MgZnSe2 (R3m) was studied in SevenNet-l3i5+D3(BJ) (machine-learned potential), where its elastic constant C44 equals 11.72 GPa.
tetragonal PZT 50/50 (P4mm, no. 99) was studied in LDA+U, where its computed energy gap equals 2.10 eV.
Within AM05, a (001)-oriented surface of orthorhombic CuTaS3 (copper tantalum sulfide) (Pnma, no. 62) (film 5.8 angstroms in thickness) (remark: doubtful: it includes the strain energy of another functional's geometry) is found to have a surface energy σ of 0.14 J m⁻².
monoclinic antimony trisulfide (C2/m, no. 12) was studied in PET-OMAD-S+D3(BJ) (machine-learned potential) (remark: doubtful: it relaxed to a cell whose proportions differ from the given one's by over 8%), where its V/N equals 21.8 Å3/atom. Measurements on Sb2S3 (Pnma) find a volume of 24.22 Å³/atom (128 K, diffraction).